At the PBE level, a thin film exposing the (100) face of In6Al (about 12 Å thick) shows a density of states within about 0.2 eV of the Fermi level of 0.501 states/eV per atom.
According to PBE+D3(BJ), HfSeTe (P3m1) has a lattice constant a of 3.793 Å and a lattice constant c of 6.371 Å.
According to PBEsol, the (100) facet of tetragonal GeSc2Te4 (I-4m2) (8.7 Å film) has a calculated band gap of 0.47 eV.
According to WC, the (001) facet of Na2SO4-V (6.2 Å film) has an electron affinity of 1.88 eV.
According to PBEsol, a Ga substitutional on Hg (Ga(Hg)) in monoclinic HgZn2SeTe2 (Cm) (under +4.5% of biaxial strain in the (10-10) plane (on the ordered crystal's own axes), 1 in 4) has a lattice constant a of 7.150 Å, a lattice constant b of 4.501 Å, a lattice constant c of 10.98 Å, a mean distance from the doped site to its 4 nearest neighbours of 2.621 Å and a change in volume per atom of -0.459 %.
At the PBE level, BaPtP (P213) shows a lattice constant a of 6.596 Å. Experimentally, it has a = 6.533 Å (SrSi2-type derivative).
According to LDA, the (100) facet of orthorhombic La3Sn7 (Cmmm) (9.1 Å film) (remark: doubtful) has a density of states within about 0.2 eV of the Fermi level of 0.529 states/eV per atom.
According to PET-OMat-S (machine-learned potential), monoclinic Ba2Mg3HfZrCo2 (Pm) has a transverse speed of sound in a polycrystal of 1.924 km/s and an elastic Debye temperature of 217.5 K.
According to PET-OMat-S (machine-learned potential), trigonal RuCo3Ni2 (P3m1) has an energy of formation of 0.09 eV per atom.
According to WC, the (0001) facet of C40 VSi2 (12.6 Å film) has a calculated band gap of 0.00 eV. Experimentally, bulk VSi2 (P6222) has a band gap of 0 eV (a metal, no gap).
At the r2SCAN level, triclinic SnSiGe2O8 (P-1) shows a volume of 9.6 Å³ per atom.
According to PBE, V substituting for Cr in a sheet of CrMn2O6 (1 in 4) has a lattice constant a of 5.029 Å, a height between the outermost atoms of 1.940 Å, a mean distance from the doped site to its 6 nearest neighbours of 1.908 Å and a change in area per atom of 0.377 %.
At the HSE06@PBE level, a neutral C-on-N antisite defect (C(N)) in orthorhombic CsNC (Amm2) (36-atom cell) shows a calculated widest gap near the Fermi level of 2.889 eV, a calculated gap between filled and empty levels of 2.380 eV, a net spin moment of the cell of 1 μB and a largest spin moment on one atom of 0.189 μB.
At the r2SCAN level, the (11-20) facet of trigonal Li2SnN2 (P-3m1) (6.5 Å film) shows an electron affinity of 3.39 eV.
At the vdW-DF-cx level, triclinic ZrGeSi4N8 (P1) (remark: doubtful: it includes the strain energy of another functional's geometry) shows an energy of formation of -1.06 eV per atom.
At the PBE level, the (010) facet of orthorhombic HfTiSi2 (Pmc2_1) (10.3 Å film) shows a work function of 3.94 eV.
At the MS2 level, the (010) facet of scotlandite (PbSO3) (8.0 Å film) shows an electron affinity of 3.42 eV.
At the PET-MAD-S 1.6 (machine-learned potential) level, monoclinic Ta4NbMoC6 (Cm) (remark: doubtful: the cell and its end members may not have kept one structure) shows an energy of mixing from Ta2MoC3 and Ta2NbC3 in the C2/m structure of 2.867 meV/atom.
According to HSE03, the neutral K vacancy (V(K)) in tetragonal K2PtCl4 (P4/mmm) (28-atom cell) has a calculated widest gap near the Fermi level of 2.799 eV, a calculated gap between filled and empty levels of 0.000 eV, a net spin moment of the cell of 1 μB and a largest spin moment on one atom of 0.154 μB.
According to PBEsol, cerium on the germanium site (site 5 of 5) in monoclinic ordered Si0.5Ge2.5N4 (Pm, no. 6) (1 out of 10) has a lattice constant a of 8.100 Å, a lattice constant b of 3.103 Å, a lattice constant c of 8.036 Å, a mean distance from the doped site to its 4 nearest neighbours of 2.145 Å and a change in volume per atom of 4.854 %.
According to PBE, orthorhombic CaAg (Cmcm) has a lattice constant a of 4.117 Å, a lattice constant b of 11.36 Å, a lattice constant c of 4.687 Å, a density of 4.481 g/cm³, a mean distance to the nearest neighbour of 3.048 Å and a shortest distance between two atoms of 2.893 Å. In experiments on it, a = 4.058, b = 11.457, c = 4.654 Å (diffraction, on the paper's own axes).
At the PBE level, Ga2AlN2Sb (Cm) shows an energy of formation of -0.25 eV per atom.
According to HSE06, the (010) surface of TiSnO4 (Cmmm) (10.1 Å film) has a calculated smallest direct gap of 3.029 eV.
According to WC, the (111) surface of simple cubic Ge (Pm-3m) (4.6 Å film) has a work function of 3.72 eV. In the lab, Ge (Fd-3m) shows a work function of 4.8 eV (single crystal, (111) face, p-type).
According to PBEsol, trigonal Al6Co2Ni (P-31m) has a density of states within about 0.4 eV of the Fermi level of 0.587 states/eV per atom, a spin polarisation near the Fermi level of -17.14 %, a largest spin moment on one atom of 0.577 μB and an energy of mixing from Al2Ni and Al2Co in the P-3m1 structure of 6.776 meV/atom.
According to PBEsol, the (100) surface of GaAl2N2As (I-4m2) (8.4 Å film) has a work function of 3.72 eV.
At the PBE level, monoclinic In4AlGaAs6 (Cm) (remark: doubtful: it includes the strain energy of another functional's geometry) shows an energy of formation of -0.30 eV per atom.
At the PBEsol level, the neutral O vacancy (V(O)) (3-fold site) in cubic Hf3TiO8 (P-43m) (24-atom cell) shows a mean outward shift of the defect site's first shell of neighbours of -0.009 Å and a largest shift of a host atom of 0.110 Å.
At the PET-OMAD-S (machine-learned potential) level, the neutral N vacancy (V(N)) in tetragonal TiN (I4/mmm) (under +3% of biaxial strain in the (001) plane, 32-atom cell, Ti-rich) shows a defect formation energy of -1.06 eV.
According to PBE, monoclinic Be3Zn3S4Se2 (Cm) has a bulk modulus of 74 GPa.
At the PBE level, the (001) facet of tetragonal RhCu2 (I4/mmm) (10.9 Å film) shows a work function of 4.48 eV.
At the PBE level, a 2D form of NbTaS2Se2 shows a lattice constant a of 3.406 Å, a lattice constant b of 5.896 Å, a mean distance to the nearest neighbour of 2.515 Å, a height between the outermost atoms of 3.476 Å and a mean distance from Ta to its 6 nearest neighbours of 2.545 Å.